Computed values

Crystal	Symmetry	Case	measured	Theory	Remark	Result
D019 YAl$_{3}$	P6$_{3}$/mmc, No. 194	(0001) in-plane biaxial strain of -3.6%	unstrained YAl3 (hexagonal, low-temperature, P63/mmc): a = 6.299, c = 4.584 Å; unstrained YAl3 (phase not stated): density = 3.613 g/cm³ (X-ray density)	DFT (PBEsol)	-	a-axis length 6.006 angstrom; lattice constant c 4.718 angstrom; mass per unit volume 3.827 g/cm3; average nearest-neighbor distance ⟨d$_{NN}$⟩ 2.811 angstrom; smallest first-neighbour distance of aluminum 2.746 angstrom; d$_{max}$ from Al to its first coordination shell 3.261 angstrom
Cu1 Mn1 O2	P-1, No. 2	at 5 GPa	Cu1 Mn1 O2 (triclinic low-temperature crednerite (C-1 setting), P-1) at ambient pressure: ordered moment = 3.03 μB (for Mn, 4 K, neutron powder diffraction)	LDA+U	-	maximum local spin moment 3.695 μ_B
ordered NbSe$_{0.5}$S$_{0.5}$	P-6m2, No. 187	-	-	DFT (PBE)	-	enthalpy of formation -0.77 eV atom⁻¹
Hg3 Ni2 Sb3	Pn-3m, No. 224	-	-	DFT (PBE)	-	maximum local spin moment 0.000 μ_B
ordered Sn$_{0.125}$Si$_{0.875}$	Amm2, No. 38	(001) in-plane biaxial strain of -1%	-	CHGNet 0.3.0 (machine-learned potential)	without LO-TO splitting	highest Γ-point phonon frequency 380 cm⁻¹
F1 H1 Y1	F-43m, No. 216	at 12 GPa	-	DFT-LDA	doubtful; without LO-TO splitting	highest Γ-point phonon frequency 1101 cm⁻¹
Al1 As3 P1 Sb3	Pm, No. 6	-	-	DFT (PBE)	-	mean atomic volume 25.3 Å³/atom
O4 Ru1 Ta1	P2$_{1}$/c, No. 14	-	-	LAK	-	total magnetic moment per atom 0.17 μ_B/atom
Nb1 P1	P-6m2, No. 187	ε$_{biax}$ = -2.25% in the (10-10) plane, all other strains zero	unstrained Nb1 P1 (I41md): highest zone-centre phonon = 391 cm⁻¹ (single crystal, Raman at room temperature)	r2SCAN meta-GGA	without LO-TO splitting	highest Γ-point phonon frequency 395 cm⁻¹
K1 La1 O2	R-3m, No. 166	-	-	PET-OMat-S+D3(BJ) (machine-learned potential)	-	lowest ω$_{opt}$(Γ) (< 0 if imaginary) 90.91 cm⁻¹
2H-WS$_{2}$	P6$_{3}$/mmc, No. 194	(0001) in-plane biaxial strain of -1.5%	unstrained WS2 (P63/mmc): a = 3.158, c = 12.34 Å (single crystal, X-ray diffraction); unstrained WS2 (molybdenite, P63/mmc): density = 7.7325 g/cm³ (299 K, X-ray diffraction)	rVV10	-	a-axis length 3.165 angstrom; lattice constant c 12.57 angstrom; mass per unit volume 7.551 g/cm3; average nearest-neighbor distance ⟨d$_{NN}$⟩ 2.430 angstrom; smallest first-neighbour distance of tungsten 2.430 angstrom; d$_{max}$ from W to its first coordination shell 2.430 angstrom
Cl3 Lu1	-	2D form	-	DFT (PBEsol)	-	vertical height h between the lowest and highest atoms 2.917 angstrom; a-axis length 6.636 angstrom
CaPbAl4Te8	P422	-	-	DFT (PBE)	-	mean atomic volume 32.6 Å³/atom
C2 Hf1 Si1	P3m1, No. 156	-	-	DFT (PBE)	-	calculated lowest direct bandgap 1.285 eV
cubic double perovskite MgSr$_{2}$TeO$_{6}$	Fm-3m, No. 225	-	-	DFT (PBE)	doubtful	m$_{h}$* (harmonic average over directions) 1.118 m_e
ordered Ga$_{0.75}$Al$_{0.25}$P	P-4m2, No. 115	-	-	DFT (PBEsol)	-	a-axis length 3.854 angstrom; lattice constant c 10.88 angstrom; mass per unit volume 3.700 g/cm3; average nearest-neighbor distance ⟨d$_{NN}$⟩ 2.358 angstrom
ordered Ge$_{0.875}$Sn$_{0.125}$	Pmn2$_{1}$, No. 31	-	-	DFT (PBEsol)	-	Hill shear modulus 39.59 GPa; Young's modulus E in the Hill approximation 98.08 GPa; ν$_{VRH}$ 0.239; Vickers hardness H$_{V}$ from an empirical formula 5.979 GPa; v$_{L}$ (polycrystal) 4.633 km s⁻¹; polycrystalline shear wave velocity 2.715 km s⁻¹
Mo1 S1 Se1	P6$_{3}$mc, No. 186	ε$_{biax}$ = +2.4% in the (0001) plane, all other strains zero	Mo1 S1 Se1 (P3m1): optical gap = 1.78 eV (film, 1 layer, 0 K, photoluminescence of the neutral exciton)	PBE0	-	calculated band gap E$_{g}$ 1.83 eV
O8 Ti2 V1 Zr1	Cmm2, No. 35	-	-	PET-OMat-S (machine-learned potential)	without LO-TO splitting	highest Γ-point phonon frequency 763 cm⁻¹
Pd1 Zn3	P-6m2, No. 187	in the unit cell of PdAg$_{3}$	-	DFT (PBEsol)	doubtful	density of states within about 0.2 eV of the Fermi energy 0.408 states/eV per atom; ⟨v$_{F}$⟩ 6.740 10⁵ m/s
Ta3Ir3Ge2Si	P-6	-	-	DFT (PBEsol)	-	mass per unit volume 15.72 g/cm3; average nearest-neighbor distance ⟨d$_{NN}$⟩ 2.503 angstrom; a-axis length 6.419 angstrom; lattice constant c 3.827 angstrom; mean bond length between the Ir site and its 12 nearest neighbours 2.786 angstrom
Ag1 Rb5 Te3	P-62m, No. 189	-	-	MACE-MPA-0 (machine-learned potential)	-	mean atomic volume 50.1 Å³/atom
Ge2 Ni1 Pd1	P2$_{1}$/c, No. 14	-	-	SevenNet-0 (machine-learned potential)	-	mean atomic volume 15.1 Å³/atom
MoAl	Cmmm	-	-	r2SCAN meta-GGA	-	polycrystalline shear wave velocity 3.646 km s⁻¹; Debye temperature derived from elastic moduli 490.1 K